First-principles data

Calculations on AlAs6Ga2In3 (#156) with DFT-PBEsol yield a single-crystal elastic constant C44 of 25.30 GPa, a ν_VRH of 0.284, an empirical Vickers hardness estimate of 4.646 GPa, a polycrystalline longitudinal sound velocity of 4.417 km s⁻¹, a v_t (polycrystal) of 2.426 km s⁻¹ and a Debye temperature (elastic) of 273.8 K.

With DFT-PBEsol, we obtain for Ge2PbSi (#115) (lattice parameters set to SnSiGe2 values) a single-crystal elastic constant C44 of 34.52 GPa.

With PET-MAD-S 1.6 (machine-learned potential), we obtain for AlNV (#129) a single-crystal elastic constant C44 of 29.43 GPa.

With PET-OMat-S (machine-learned potential), we obtain for Al4Li2NiPt (#166) a single-crystal elastic constant C44 of 54.83 GPa.

With PET-OMat-S+D3(BJ) (machine-learned potential), we obtain for Zn2SeTe (R3m) a single-crystal elastic constant C44 of 18.93 GPa, a ν_VRH of 0.315, a polycrystalline longitudinal sound velocity of 3.895 km s⁻¹, a v_t (polycrystal) of 2.025 km s⁻¹ and a Debye temperature (elastic) of 229.5 K.

Calculations on Fe4Ni (R-3m) with EAM (force field) yield a single-crystal elastic constant C44 of 58.39 GPa, a ν_VRH of 0.317, a polycrystalline longitudinal sound velocity of 5.619 km s⁻¹, a v_t (polycrystal) of 2.910 km s⁻¹ and a Debye temperature (elastic) of 427.3 K.

With PET-OMat-S (machine-learned potential), we obtain for N5TaTi4 (#187) a single-crystal elastic constant C44 of 128.1 GPa.

Calculations on B2 CoAl (Pm-3m) with DFT-PBEsol yield a single-crystal elastic constant C44 of 152.2 GPa, a ν_VRH of 0.246, a polycrystalline longitudinal sound velocity of 7.454 km s⁻¹, a v_t (polycrystal) of 4.326 km s⁻¹ and a Debye temperature (elastic) of 637.9 K. In the lab, it shows a Debye temperature of 630 K (calorimetric, adiabatic low-temperature calorimetry).